With r2SCAN, we obtain for Cd2SiTe4 (space group I-42m) a lowest optical phonon at the zone centre (negative if imaginary) of 42.75 cm⁻¹, a mean electronic relative permittivity of 7.320, a long-wavelength refractive index (mean over directions) of 2.706 and a birefringence (extraordinary less ordinary index) of 0.005.
With r2SCAN, we obtain for orthorhombic CdS<sub>3</sub>SeZn<sub>3</sub> (space group Pmm2) a volume of 21.7 Å³/atom.
With MS0, we obtain for trigonal BaSi2 (space group P-3m1) a volume of 25.6 Å³/atom. Experiment gives it a volume of 25.20 Å³/atom (diffraction).
With optB88-vdW, we obtain for monoclinic calcium aluminum fluoride (Ca<sub>2</sub>AlF<sub>8</sub>) (space group C2/m) ([100], [010] shear strain component = +4.5%) a density of states within about 0.4 eV of the Fermi level of 1.063 states/eV per atom.
Calculations on wurtzite magnesium telluride (space group P6<sub>3</sub>mc) (+3% (0001) biaxial strain) with LDA yield an energy relative to the unstrained cell of 11.11 meV/atom and a mean in-plane stress, positive in tension of 1.746 GPa.
Calculations on monoclinic Br<sub>3</sub>ClKPdTl (space group Pm) with r²SCAN+SOC yield a mean electron effective mass of 0.83 m_e.
Calculations on hexagonal PdNi<sub>5</sub> intermetallic (space group P-6m2) with OFR2 yield a volume of 11.3 Å³/atom.
Calculations on rhombohedral SnSe<sub>2</sub> (stannic selenide) (space group R-3m) with rev-vdW-DF2 yield a volume of 27.6 Å³/atom. In the lab, SnSe2 (P-3m1) shows a volume of 25.74 Å³/atom (diffraction).
With PBEsol, we obtain for ScTiAu2 (space group P4/mmm) an elastic constant C12 of 118.6 GPa, an elastic constant C13 of 122.5 GPa, an elastic constant C33 of 165.6 GPa, an elastic constant C44 of 53.35 GPa, a largest spin moment on one atom of 0.465 μB and a Drude plasma energy (mean over directions) of 4.404 eV.
Calculations on HfTiGe2 (space group R-3m) with PBEsol yield a volume of 18.1 Å³/atom.
Calculations on YMn2Ga2 (space group I4/mmm) with PBEsol (remark: not the ground state) yield a lowest optical phonon at the zone centre (negative if imaginary) of 130.6 cm⁻¹.
Calculations on monoclinic barium strontium calcium selenide (BaSr<sub>2</sub>CaSe<sub>4</sub>) (space group P2/m) with HSE06 (remark: doubtful: it includes the strain energy of another functional's geometry) yield a formation energy of -2.23 eV/atom.
With HSE06, we obtain for monoclinic Br<sub>4</sub>Cs<sub>5</sub>H (space group C2/m) (remark: doubtful: it includes the strain energy of another functional's geometry) a formation energy of -1.60 eV/atom.
With r2SCAN, we obtain for Ti3Co2Ga (space group P4/mmm) a calculated band gap of 0.00 eV.
Calculations on β-CCuNS (space group P6<sub>3</sub>mc) (+0.5% (10-10) biaxial strain) with optPBE-vdW yield a volume of 17.8 Å³/atom. As measured, unstrained CCuNS (Pbca) has a volume of 16.53 Å³/atom (diffraction).
With PET-OMAD-S (machine-learned potential), we obtain for B2NP (space group P3m1) a bulk modulus of 214 GPa.